First-principles data

- La2PbSnO6 (R-3, rhombohedral): r2SCAN+rVV10 volume 16 Å3/atom
- CoPtB (Ima2): PW91 N(E) within ~0.2 eV of EF 0.878 states/eV per atom
- Ta2PVO10 (Pm, monoclinic): PBE (remark: doubtful: it includes the strain energy of another functional's geometry) enthalpy of formation -2.3 eV/atom
- ordered ZnSe0.5S0.5 (P3m1, trigonal): PBEsol static k value 9
- HfGeTi2O8 (Pmm2, orthorhombic): rVV10 me* 0.53 m₀
- ordered AlAs0.5P0.5 (R3m, rhombohedral): PET-OMat-S (machine-learned potential) volume 22 Å3/atom
- cubic perovskite rubidium trifluorozincate: r2SCAN+D3(BJ) volume 14 Å3/atom; vs lab value: RbZnF3 (P63/mmc): volume = 14.50 Å³/atom (diffraction)
- NbGa2 (P6_222, hexagonal): PET-MAD-S 1.6 (machine-learned potential) (remark: doubtful: the cell is unstable against strain in DFT) second-order elastic constant C11 167.2 GPa, second-order elastic constant C12 93.81 GPa, second-order elastic constant C13 77.42 GPa, second-order elastic constant C33 276.3 GPa, second-order elastic constant C44 -9.18 GPa
- BeCd2HgTe4 (Pm, monoclinic), -1.5% equibiaxial strain in (010): PBE hole effective mass (harmonic mean over directions) 0.162 m₀, strain energy per atom 3.560 meV atom⁻¹, average in-plane stress (tensile positive) -1.110 GPa
- Zn8S4Te3Se (P3m1): HSE06@PBE computed band gap 1.3 eV
- rock-salt hafnium(III) nitride: optB88-vdW N(E) within ~0.2 eV of EF 0.303 states/eV per atom, ⟨vF⟩ 11.00 10⁵ m/s, Hill shear modulus 152.9 GPa, polycrystalline Young's modulus (Hill) 387.3 GPa, second-order elastic constant C11 605.4 GPa, second-order elastic constant C12 111.4 GPa; vs lab value: shear modulus = 202 GPa (cubic), Young's modulus = 464 GPa (NaCl type), C11 = 679 GPa (rock salt), C12 = 119 GPa (rock salt)
- hexagonal-diamond germanium (P6_3/mmc, hexagonal), -2.4% equibiaxial strain in (0001): PET-MAD-S 1.6 (machine-learned potential) strain energy per atom 12.96 meV atom⁻¹, average in-plane stress (tensile positive) -3.957 GPa
- cubic BaZrO3 (Pm-3m), +3% biaxial strain in the (001) plane, other dimensions held: RPBE me* 0.56 m₀
- Ga2InSb3 (P3m1, trigonal): r2SCAN volume 31 Å3/atom
- fluorite CdF2 (Fm-3m): PET-OMat-S+D3(BJ) (machine-learned potential) volume 14 Å3/atom; vs lab value: volume = 13.03 Å³/atom (diffraction)
- GaAl2B3N6 (Cm, monoclinic), -0.75% axial strain in the [010] direction: PBE+D3(BJ) (remark: doubtful) hole effective mass (harmonic mean over directions) 0.808 m₀
- Ta2NbN3 (Imm2, orthorhombic), -2.25% axial strain in the [010] direction: PBE N(E) within ~0.4 eV of EF 0.092 states/eV per atom
- TlYS2 (R-3m, rhombohedral): r2SCAN volume 26 Å3/atom
- Lu2GaScO6 (P-6m2, hexagonal), +3% axial strain in the [1-100] direction: vdW-DF2 me* 0.88 m₀
- indium gallium zinc oxide (R3m, rhombohedral), +1.5% equibiaxial strain in (0001): PBE+D4 computed band gap 1.1 eV; vs lab value: unstrained InGaZnO4 (R-3m): band gap = 3.27 eV (powder, optical gap)
- aluminum(III) oxide (R-3, rhombohedral), [1-100]–[0001] shear strain: +3%: B3LYP computed band gap 8.1 eV; vs lab value: unstrained Al2O3 (phase not stated): band gap = 8.8 eV (direct)
- ordered Ta0.5Nb0.5P (C2, monoclinic): PBE cell length a 4.724 Å, cell length b 11.43 Å, lattice constant c 7.467 Å, density ρ 8.741 g cm⁻³, average nearest-neighbor distance 2.538 Å, ∠(a, c) of the conventional cell 108.4 deg
- Pd2Mn3O8 (R-3m, rhombohedral): PBE+U enthalpy of formation -1.3 eV/atom
- trisodium arsenide (P6_3/mmc, hexagonal): rVV10 (remark: doubtful: the gap is so narrow that the bands may be crossed or inverted) computed band gap 0.0 eV